Calculated properties

Crystal, Space group, Case, Method, Result, measured
Pd₃AuH₂, "Cmmm, No. 65", -, r2SCAN+rVV10, density 12.88 g/cm³; energy above competing phases 39 meV/atom; cohesive energy 3.71 eV/atom; states at Fermi level 0.27 per eV per atom, -
CsIr₂Sn₂, "I4/mmm, No. 139", (001) face, DFT (r2SCAN), surface energy 0.3 J/m², -
KLuS₂, "R-3m, No. 166", -, "the study of doping limits (r2SCAN+rVV10, against HSE06's band edges)", p-type doping limit above the valence-band top -0.15 eV; n-type doping limit below the conduction-band bottom -0.87 eV, -
"800 °C-grown GaAs + 10% GaP alloy (anion share 0.9, Zn dopant at 10^16.2 atoms/cm³)", -, -, r2SCAN, log10 of the holes per cm³ 16.16; log10 of the compensating charge per cm³ 15.09; log10 of the solubility per cm³ 20.63; supersaturation -1.36 eV, -
MoN2, P-6m2, (0001) surface, r2SCAN+rVV10, surface energy 2.4 J/m², -
larnite (Ca₂SiO₄), -, -, DFT (r2SCAN), volume 12 Å³ per atom, volume = 12.32 Å³/atom (diffraction)
"Si: silicon with 1 B and 1 Si added, structure a98b33", -, -, DFT (r2SCAN), energy from the start -0.45 eV, -
AcN, P63mc, -, r2SCAN+rVV10, volume 25 Å³ per atom, -